{"formula": "NbMo2ZnN", "sg": "P4/nmm", "xc": "GGA-PBEsol", "net spin moment [Bohr magnetons per atom]": 0.00}
{"formula": "KTa3MoSi8N16", "sg": "P-6m2", "xc": "r²SCAN", "mean atomic volume [Å³ per atom]": 12.4}
{"formula": "α-strontium metagermanate", "measured": "band gap = 5.2 eV (optical transmission)", "xc": "G0W0 with spin-orbit coupling", "theoretical Eg [eV]": 6.43}
{"formula": "ZrWMo", "sg": "Imma", "case": "(211) surface", "xc": "r²SCAN", "surface energy per unit area [J/m^2]": 2.91}
{"formula": "SnGe2S6", "sg": "Fdd2", "case": "(111) face", "xc": "r²SCAN+rVV10", "surface energy per unit area [J/m^2]": 0.27}
{"formula": "Co2MoO4(TeO3)", "sg": "R3", "xc": "r²SCAN+U+rVV10", "remark": "the magnetic order is undecided", "net spin moment [Bohr magnetons per atom]": 0.55}
{"formula": "Cs2Ni5Mn2Al2O14", "sg": "P-1", "xc": "r²SCAN+U+rVV10", "remark": "the magnetic order is undecided", "maximum on-site magnetic moment [μ_B]": 1.66, "magnetisation μ0M [T]": 0.07, "magnetic energy difference ΔE = E_other − EFM (lowest-energy other order) [meV per magnetic atom]": -66}
{"formula": "Ti3(AsO4)4", "sg": "Fd-3", "xc": "HSE", "mean atomic volume [Å³ per atom]": 16.2}